the reaction Mo(C6H6)* → Mo(cyclo[CCHCHCHCHCH])* + H* on Si-terminated Mo3Si(110) by harmonic transition-state theory on RPBE//rev-vdW-DF2 -> log10 k$_{fwd}$ (s⁻¹) at 200 °C -5.6, log10 k$_{fwd}$ (s⁻¹) at 300 °C -2.5, log10 k$_{fwd}$ (s⁻¹) at 400 °C -0.2, log₁₀(k_−1/s⁻¹), reverse step, per site with θ = 1 for each reacting adsorbate, T = 300 °C 4.7
a-Si$_2$N$_2$O, reaction Si-N + NH3 → Si-NH2 + H-N of one molecule with one Si-N bond, a single typical 1.75 Å bond between the attacked Si (bound to 4 N) and the leaving N (bound to 3 Si, angles to the bond 90° and 151°) by transition-state theory on r2SCAN+rVV10 (remark: not checked against measurements; a learned potential made the glass; other bonds change too; the highest of 2 saddles; includes the molecule's move from another atom, where it may react more easily; leaves out any barrier to the bond's final parting; no tunnelling or back reaction) -> log10 prefactor (s⁻¹, incl. ZPE term, 25 °C) 15.5, log10 of the rate constant in s⁻¹ from the pre-reaction complex at 400 °C -4.3, log10 prefactor (s⁻¹, incl. ZPE term, 400 °C) 14.1, log10 of the rate constant in s⁻¹ from the pre-reaction complex at 900 °C 3.2, log10 prefactor (s⁻¹, incl. ZPE term, 900 °C) 13.7
reconstructed clean β-Ga$_2$O$_3$(010) surface after adsorption of 14.6 H/nm², surface area of 1.37 nm² per cell by HSE06//r2SCAN+rVV10 (remark: a rebuilt layer, which a real surface needn't reach) -> vacuum level offset between the modified and unmodified surfaces (modified minus unmodified), referenced to the bulk-like region of the slab -1.94 eV
unimolecular decomposition of SnOCl(g) to SnCl(g) and O(g) by B2GP-PLYP-D3(BJ)//ωB97X-D3(BJ) (remark: not checked against measurements) -> ΔE$_{diss}$(0 K) 3.29 eV
amorphous mixed oxide of indium, gallium and zinc in the atomic proportions 5:1:3, O atom (bonded to 2 In, 1 Ga and 1 Zn; 2.95 Å from the defect) at an O vacancy (charge +2; the missing O was bonded to 2 In and 1 Zn; nearest metals Zn at 2.2 Å, In at 2.3 Å, In at 2.7 Å, Zn at 3.2 Å and In at 3.3 Å) by DFT (r2SCAN) (remark: not checked against measurements; a learned potential made the glass; without the cell's charged background, about 0.2 eV higher per unit of positive charge; with the core hole its sign may differ) -> initial-state O 1s core-level binding energy shift relative to the O average in the defect-free film 0.99 eV, O 1s binding energy shift in the initial-state approximation, relative to the same atom without the defect 0.27 eV
amorphous InGaZnO$_4$, In atom (bonded to 6 O at 2.12 to 2.26 Å), melt-quench model no. 3, without defects by HSE06 on r2SCAN geometries (remark: such values missed their lab check, which had only other elements; a learned potential made the glass) -> ¹¹⁵In NMR quadrupolar coupling parameter C_Q -219 MHz
reaction W((CH3)3CN)* + O* → W(CH3C(CH2)(CH3)N)* + OH* on W(110) by harmonic transition-state theory on rev-vdW-DF2 (remark: this method missed its lab check on barriers; a bond is so stretched that an adsorbate may be little more than its pieces; a ligand is bound by another atom than usual; the barrier may be far too high, as the path may not begin at the reactant's lowest pose) -> log10 of the forward rate constant in site⁻¹ s⁻¹ at 200 °C and unit coverages -8.3, log10 of the forward rate constant in site⁻¹ s⁻¹ at 300 °C and unit coverages -4.6, log10 of the forward rate constant in site⁻¹ s⁻¹ at 400 °C and unit coverages -2.0
wurtzite zinc oxide, As-on-Zn substitution ($\mathrm{As_{Zn}}$), charge +2, spin 1/2, about C3v symmetry, nucleus: Zn with 4 O at 1.93 to 2.09 Å, 3.33 Å from the atom with the most spin, mean of 6 alike by PBEsol on HSE06 geometries (remark: this charge is never the stable one; the isotropic part lacks core polarization) -> ⁶⁷Zn isotropic hyperfine interaction A$_{iso}$ 7.64 MHz, axial component (A∥ − A$_{iso}$)/2 of the ⁶⁷Zn hyperfine tensor 0.67 MHz
amorphous In-Ga-Zn oxide (In:Ga:Zn = 1:3:6), Zn atom (bonded to 4 O; 2.54 Å from the defect) at interstitial H (charge -1; as a hydroxyl; nearest metals Zn at 2.4 Å, Zn at 2.5 Å, Zn at 2.6 Å, Ga at 2.6 Å and Zn at 3.0 Å) by LAK on r2SCAN geometries (remark: such values missed their lab check; a learned potential made the glass; metals trap two of the electrons, and in HSE06 such forms are almost never as stable as charge +1; includes a lasting rearrangement of the glass) -> zinc-67 quadrupolar coupling C_Q -22.5 MHz
gallium arsenide (GaAs) (F$\bar{4}$3m, No. 216), Ga-site Si at the (111) ESF, +1 charge state, referenced to the corresponding bulk site on the energetically favored side of the polar fault by HSE06 on r2SCAN geometries (VASP) (remark: not checked against measurements; uncertain by about 0.005 eV from the potential step across the fault) -> relative energy of the site in a cubic-stacked layer 1.2 Å from the fault centre towards the anion-terminated face -0.014 eV, site energy ΔE in a hexagonal (h) stacking environment, 2.0 Å from the centre of the planar defect towards the cation-terminated face 0.004 eV
gas-phase dissociative electron attachment e⁻ + EtCOOH → C2H5⁻ + HOCO, parent molecule: propionic acid by PBE0-D3(BJ)//ωB97X-D3(BJ) (remark: not checked against measurements) -> thermodynamic threshold (T = 0 K) 4.29 eV
Li2MgTl (Fm-3m) by DFT (r2SCAN) -> unit-cell parameter a 6.705 angstrom; vs expt.: a = 6.803 Å (diffraction)
bare TiN(100) versus amorphous SiO$_2$ with 4.1 OH per nm², initial uptake of RuO4 after the inhibitor isopropanol (100 Pa; a layer with a one-molecule gap in each cell wherever it stays), precursor pressure at the surface 10 Pa by transition-state theory on optB88-vdW//r2SCAN+rVV10 (no better than guessing on published processes) (remark: r2SCAN+rVV10 missed its lab check on sticking probabilities; first steps on ideal surfaces, not a film's selectivity; one patch of a glass that a learned potential made; the limits are for a further step that takes 1 s or no time; the slab has a lower form; this approach missed its lab check on selectivity; uptake on SiO2 is rough; uptake on TiN(100) is rough) -> lower limit of log10 of the uptake rate on TiN(100) over that on SiO$_2$ at 150 °C 10.1, lower limit of log10 of the uptake rate on TiN(100) over that on SiO$_2$ at 250 °C 9.0, lower limit of log10 of the uptake rate on TiN(100) over that on SiO$_2$ at 350 °C 8.2, log10 of the TiN(100)/SiO$_2$ uptake rate ratio, upper limit, at 150 °C 22.2, log10 of the TiN(100)/SiO$_2$ uptake rate ratio, upper limit, at 250 °C 21.1, log10 of the TiN(100)/SiO$_2$ uptake rate ratio, upper limit, at 350 °C 20.3
3C-SiC (F-43m), Fe on Si's site by DD-RSH-CAM (remark: this method missed its lab check on levels) -> ZPL of the conduction-band-to-defect transition (initial charge state 0) 1.48 eV, relaxation energy E$_{rel}$ (electron capture, initial charge 0) 0.26 eV, mean phonon energy E$_{ph}$ for capture of an electron by the 0 charge state 86 meV, HR factor S, lower limit (e⁻ capture, charge state 0) 3.1, classical barrier for electron capture by multiphonon emission at a center of charge 0 1.42 eV, emission peak energy for radiative electron capture in charge state 0 1.22 eV
silver (Ag) (Fm$\bar{3}$m, No. 225), four-layer hexagonal inclusion on (111), both boundaries taken together by PBEsol on r2SCAN geometries (remark: not checked against measurements) -> fault energy per unit area 51.2 mJ/m²
gaseous Mg(vinyl)Cl⁺, doublet, cation of: chloro(vinyl)magnesium by ωB97X-D3(BJ) -> Mg–C distance (center to ligand) 2.222 angstrom, d(Mg–Cl) 2.125 angstrom, carbon–magnesium–chlorine angle 171 degrees
hydrogen interstitial defect in a-In-Ga-O, In/Ga = 1/1, hydroxyl form, q = +1, O bound to Ga/In at 1.87/2.16 Å, next-closest O to H 1.6 Å away by DFT (r2SCAN) (remark: a learned potential made the glass; this method's wavenumbers just missed their lab check) -> harmonic ν(O-H) 3074 cm^-1, O–H bond length 0.996 angstrom, Bader charge of H 0.62 e
(110) surface of germanium with every outermost atom terminated by a single hydrogen atom, etch step (*Ge)(*GeH)GeF2 + F2(g) → (*Ge)GeF3 + *GeHF (F2 breaking the Ge-Ge chain bond; once the site has reacted with 1 HF), simulation cell of 1.36 nm² by r2SCAN+rVV10 -> length of the new Ge-F bond in the product (shorter of two) 1.76 Å, length of the new Ge-F bond in the product (longer of two) 1.76 Å
fcc Ir symmetric tilt Σ5 (310)/[001] GB with Mo solute, 0.94 nm² per solute atom by RPBE (remark: only its sign in r2SCAN was checked against measurements) -> Δ(2γ_int) per solute atom in the Rice-Wang model, solute at its most stable site on either fracture surface (negative = embrittling) 0.01 eV
amorphous In-Ga-Zn oxide (In:Ga:Zn = 4:2:3), Ga atom (bonded to 4 O at 1.80 to 1.91 Å), defect-free, quenched sample 6 by LAK on r2SCAN geometries (remark: such values missed their lab check; a learned potential made the glass) -> ⁷¹Ga quadrupole coupling C_Q (eQV_zz/h) -18.0 MHz
nitrogen incorporated in place of oxygen in an amorphous In-Zn-O network (In-to-Zn ratio of 5 to 1), In–O bond distances of 2.04, 2.07 and 2.11 Å at this oxygen site before the defect is introduced by DFT (r2SCAN) (remark: a learned potential made the glass; not checked against measurements, and a related check on crystals missed; a single hole may be bound too weakly; one site in one model) -> effective electron–electron correlation energy U 0.27 eV
(101) surface of α-cristobalite SiO$_2$ with a single-silanol density of 4.9 nm⁻², Ru atom (in C8H8O2Ru; bonded to 6 C, and to O of the surface) of the adsorbed product of the step Ru(chd)(CO)3 → Ru(chd)(CO)2* + CO (chd = 1,3-cyclohexadiene), at a coverage of 0.61/nm² by r2SCAN on r2SCAN+rVV10 geometries (remark: the product may have lower forms) -> ground-state q$_{Bader}$(Ru) 0.75 e, atoms-in-molecules (AIM) charge on Ru with the core vacancy present and its charge counted 0.42 e, number of electrons gained by the adsorbate on core-hole formation from Bader analysis, which overestimates the charge transfer 0.09
Nb$_2$P (Pmma, No. 51) by RPBE//rev-vdW-DF2 (remark: not checked against measurements) -> formation free energy at 200 °C with harmonic phonons, referenced to solid Nb and black phosphorus -0.811 eV atom⁻¹, formation free energy at 300 °C with harmonic phonons, referenced to solid Nb and black phosphorus -0.804 eV atom⁻¹, formation free energy at 400 °C with harmonic phonons, referenced to solid Nb and black phosphorus -0.797 eV atom⁻¹
isolated neutral Ca–Sc diatomic system, lowest-energy electronic state found by scalar-relativistic r2SCAN -> relative energy E$_{rel}$ of the second-lowest vs. the lowest electronic configuration found at 0.2 Å 0.80 eV, relative energy E$_{rel}$ of the second-lowest vs. the lowest electronic configuration found at 0.25 Å 0.74 eV, relative energy E$_{rel}$ of the second-lowest vs. the lowest electronic configuration found at 0.3 Å 0.40 eV, relative energy E$_{rel}$ of the second-lowest vs. the lowest electronic configuration found at 0.7 Å 0.68 eV, relative energy E$_{rel}$ of the second-lowest vs. the lowest electronic configuration found at 0.8 Å 0.52 eV, relative energy E$_{rel}$ of the second-lowest vs. the lowest electronic configuration found at 0.9 Å 0.11 eV
Si(100)-(2×1) fully covered by NH$_2$–Si–Si–H dimers, all oriented the same way within the row, etch step (*Si)2(*SiH)Si(NH2) + HF(g) → (*Si)2(*SiH)SiF + NH3(g) (HF replacing NH2), simulation cell of 1.18 nm² by r2SCAN+rVV10 (remark: its k-points omit Γ, so the gap may be too wide) -> highest occupied level of the slab relative to the vacuum level before reaction -4.54 eV, LUMO level of the slab before the etch step (E$_{vac}$ = 0) -3.02 eV, highest occupied energy level of the slab relative to vacuum after the reaction step and removal of any gaseous product -4.74 eV, vacuum-aligned lowest unoccupied level of the product slab, free of gaseous products -3.20 eV
Si dangling bond back-bonded to three O atoms near the interface of SiO$_2$ on Si$_{0.75}$Ge$_{0.25}$(001) strained to Si, within non-crystalline SiO$_2$, 3.6 Å from interface no. 2 by DFT (r2SCAN) (remark: one site in one model; a lower electronic state wasn't relaxed; the same calculation in HSE06 missed its lab check) -> effective correlation energy U_eff at charge state 0 1.73 eV
single Hf adatom on a free-standing pristine GaSe monolayer, landing site, 64 atoms in the sheet supercell by HSE06+rVV10 on r2SCAN+rVV10 geometries -> HOMO energy relative to the vacuum level on the atom's side -4.26 eV, LUMO energy relative to the vacuum level on the atom's side -3.60 eV
TiO$_2$ in its rutile form, (100) film at -2% biaxial strain, space group Pnnm by r2SCAN+rVV10 (remark: not checked against measurements) -> total-energy difference (strained minus stress-free cell) 25.2 meV per formula unit, mean in-plane stress (positive for tension) -6.6 GPa
aluminum arsenide (AlAs) (F$\bar{4}$3m, No. 216), ISF lying in the (111) plane by LDA on r2SCAN geometries -> fault energy per unit area 19.7 mJ/m²
Cu$_6$BaAs$_2$ (P4/mmm, No. 123), r2SCAN-relaxed structure by r2SCAN + Boltzmann transport with a constant mean free path (remark: not checked against measurements) -> [ρ(B) − ρ(0)]/ρ(0) (orbital, B ⊥ J, mean of three axes, Bλ = 100 T nm) 1.4 %, [ρ(B) − ρ(0)]/ρ(0) (orbital, B ⊥ J, mean of three axes, Bλ = 1000 T nm) 32 %, longitudinal Lorentz-force magnetoresistance Δρ/ρ$_0$ (three-axis mean, B × mean free path = 100 T nm) 0.55 %, longitudinal Lorentz-force magnetoresistance Δρ/ρ$_0$ (three-axis mean, B × mean free path = 1000 T nm) 7.5 %
Cu2O(100) with 5.6 bridging OH per nm² (a model of copper's native oxide), tricarbonyl(trimethylenemethane)ruthenium adsorbed on a full inhibitor layer of butylphosphonic acid (bound by BuPO3H2 + OH* → PC4H10O3* + H2O; 5.6 per nm²), less one molecule per cell,, 1.43 nm² cell by r2SCAN+rVV10 (remark: the reference layer relaxed to a lower form) -> shortest H(molecule)–H(inhibitor) distance 2.23 angstrom, Δz of the precursor's Ru from the undisturbed layer's top heavy atom, positive above it 1.5 angstrom, Q$_{Bader}$(adsorbate) 0.00 e
β-Si$_3$N$_4$(0001) covered with NH$_2$ (6.0 nm⁻²) and NH (6.0 nm⁻²), band of the N-H stretch of hydrogen-bonded NH2 bonded to two Si (the higher in wavenumber of 2 such; one mode per cell) at the reacting site before the step N-MoF5* + NH3 → N-MoF4(NH2)* + HF (earlier: MoF6 binds at N-H and loses F as HF; one surface proton had also moved), in-plane cell area of 1.5 nm² by rev-vdW-DF2 (remark: not checked against measurements) -> infrared intensity I$_⊥$ (per cell, field perpendicular to the surface plane) 140 km/mol